Simulation summary

crystal; symmetry; method; remark; cell volume per atom [Å3/atom]; experimental value
Li4CdN2; #166; PET-OMAD-S (machine-learned potential); -; 10.9; -
hcp Hf; #194; TPSS; -; 21.9; volume 22.35 Å³/atom (diffraction)
Ti2AuNi3Al2; #115; PBEsol; -; 13.4; -
Ge3Se2Te; #11; PBEsol; doubtful: the cell's symmetry or starting geometry may have kept it from a lower structure; 22.9; -
IrSnSe; P21/c; r2SCAN; -; 20.4; -
H2Br3; #43; LDA; -; 20.5; -
Ba3SrGe2Se8; #6; r2SCAN; -; 31.0; -
LaAlPb; I41md; LDA; -; 26.8; -
Mg2Hg2Se3Te; P3m1; HSEsol; -; 28.7; -
In2AlGaP2Sb2; #6; B3LYP; -; 28.3; -
Gd5ScTeO12; #1; PBEsol; -; 13.5; -
Co3Cu2Ge; #65; MACE-MPA-0 (machine-learned potential); -; 11.6; -
Ti3W2Ru; #123; PBEsol; -; 15.0; -
SiC; #136; PET-MAD-S 1.6 (machine-learned potential); -; 10.8; SiC (R3m): volume 10.33 Å³/atom (diffraction)
AlGaO3; #36; HSE06+D3(BJ); -; 9.7; -
Hf2ZrTiS8; #6; HSE06+D3; -; 22.2; -
In2CF2; #164; r²SCAN0; -; 12.7; -
TiNi4Au; #216; r2SCAN; -; 12.2; -
SnGe4Se4Te; R3m; r2SCAN; -; 25.5; -
ZrTa2Hf3; #123; PBEsol; -; 20.1; -
SrRhGa3; #107; SevenNet-l3i5 (machine-learned potential); -; 21.2; -
Ta3Pd2; #139; PET-MAD-S 1.6 (machine-learned potential); -; 16.7; -
CuAgGe2N2O2; #6; MACE-MPA-0 (machine-learned potential); -; 14.8; -
BaLa; #65; r2SCAN; -; 47.8; -